Sn₂S₃Se [Cm], Cm atomic arrangement by r2SCAN+rVV10 (remark: doubtful: it includes the strain energy of another functional's geometry) -> total-energy difference E − E(ordered P2/m) 0.114 meV per atom
CuScS₂ [P3m1] by DFT (PBE) -> V/N 18.4 Å³/atom [measured: volume 18.40 Å³/atom (diffraction)]
GaInNAs [R3m] by MS2 -> N(E) within ~0.2 eV of EF 0.318 states/eV per atom
Cu₆V₅LiO₁₂ [C2] by PBE+U -> magnetic moment per atom 0.33 μB/atom
zinc-blende gallium(III) arsenide, +1.6% [110] uniaxial strain, lateral dimensions fixed by SevenNet-0 (machine-learned potential) (remark: without LO-TO splitting) -> highest optical phonon frequency at Γ 214 cm⁻¹ [measured: unstrained GaAs (F-43m): highest zone-centre phonon 268.2 cm⁻¹ (far-infrared ellipsometry)]
In₃PAs₂ [I-4m2] by PW91 -> formation energy -0.25 eV atom⁻¹
PdNi3Ag2Sn2 [Pm] by DFT (PBE) -> V/N 15.6 Å³/atom
magnesium silicon arsenide [Pna2₁] by DFT (PBE) -> calculated bandgap 1.41 eV [measured: MgSiAs2 (I-42d): band gap 1.83 eV]
BaHfO2S [P4/mmm] by MACE-MPA-0 (machine-learned potential) -> elastic stiffness constant C44 34.28 GPa, ν (Hill average) 0.263, polycrystalline P-wave velocity 5.004 km s⁻¹, vt (polycrystal) 2.839 km s⁻¹, elastic-constant Debye temperature TD 356.6 K
BiTi₂LaO₆ [R32] by DFT (r2SCAN) -> V/N 12.2 Å³/atom
Al₅BN₆ [P3m1] by DFT (PBEsol) -> V/N 9.8 Å³/atom
CuGdAs₂ [P4/nmm] by r2SCAN+D4 (remark: doubtful) -> electron spin polarization in an energy window around EF 1.06 %
Al₄Co₂RhRu [Pmm2], +1.6% axial strain in the [010] direction by PET-OMat-S (machine-learned potential) -> V/N 12.7 Å³/atom
Pt₄S₃Se₄Te [Pm], biaxially strained by -1% in the (001) plane by rev-vdW-DF2 -> E(ε) − E(0) 1.293 meV per atom, half-trace of the in-plane stress tensor (compression negative) -0.918 GPa
PbCdSSe [P3m1] by DFT (PBE) -> electron effective mass 0.23 m₀
Hf₂LaKO₆ [P4/mmm] by DFT (r2SCAN) -> calculated smallest valence-to-conduction band gap at the same k-point 4.259 eV
WMoO6 [Fm-3m], -2.4% biaxial strain in the (001) plane by HSE06@PBE -> calculated bandgap 1.49 eV
cobalt monosilicide [P6₃/mmc] by DFT (PBEsol) -> V/N 12.0 Å³/atom
Nb₄Cu₂O₁₁ [C2/m] by DFT (PBEsol) (remark: without LO-TO splitting) -> highest optical phonon frequency at Γ 880 cm⁻¹
HfSSe [P3m1] by PBE+rVV10L -> calculated bandgap 0.53 eV
rock-salt barium sulphide [Fm-3m], -2% axial strain in the [001] direction by hybrid DFT (HSE06) -> calculated bandgap 3.06 eV [measured: unstrained BaS (rock salt, Fm-3m): band gap 3.78 eV (indirect)]
Cu₅La [P6/mmm], constrained to the LaPd₅ lattice by DFT (PBE) -> calculated bandgap 0.00 eV [measured: unstrained Cu5La (Haucke compound, P6/mmm): band gap 0 eV (a metal, no gap)]
skutterudite IrP3 [Im-3] by HSEsol -> calculated bandgap 0.67 eV
Co₃FeB₂ [Fmm2] by SevenNet-l3i5 (machine-learned potential) -> formation energy -0.32 eV atom⁻¹
zinc-blende gallium(III) phosphide by DFT (r2SCAN) -> bulk modulus B0 90 GPa [measured: bulk modulus 87.4 GPa (zincblende, EXAFS)]
Sc₂Ge₂Te₅ [P-3m1] by rev-vdW-DF2 -> unit-cell edge length a 4.169 angstrom, lattice parameter c 17.05 angstrom, density 5.649 g/cm^3, mean nearest-neighbour distance 2.915 angstrom
MoW [C2/m] by WC -> N(E) within ~0.2 eV of EF 0.540 states/eV per atom
WZrLi₂O₆ [P4/m] by DFT (PBEsol) -> density 5.503 g/cm^3, mean nearest-neighbour distance 2.020 angstrom, unit-cell edge length a 5.423 angstrom, lattice parameter c 3.950 angstrom, mean distance between the zirconium site and the 6 closest atoms 2.063 angstrom
Ge3Sn [P-3m1], +1.6% biaxial strain in the (0001) plane, other dimensions held by PBE0 (remark: doubtful: the step to a band edge, which was taken from another method's bands, may not hold here) -> calculated smallest valence-to-conduction band gap at the same k-point 0.625 eV
Pt₂GeSi [Pmn2₁], +0.75% axial strain in the [010] direction by DFT (PBE) -> N(E) within ~0.2 eV of EF 0.231 states/eV per atom
PbCu₂GeS₄ [I-4] by DFT (PBEsol) -> calculated bandgap 0.45 eV [measured: PbCu2GeS4 (P31): band gap 1.55 eV (powder, diffuse reflectance)]
Sc2InAlN4 [Pmmm], at 20 GPa by DFT (r2SCAN) -> hole conductivity effective mass (directional harmonic mean) 0.460 m₀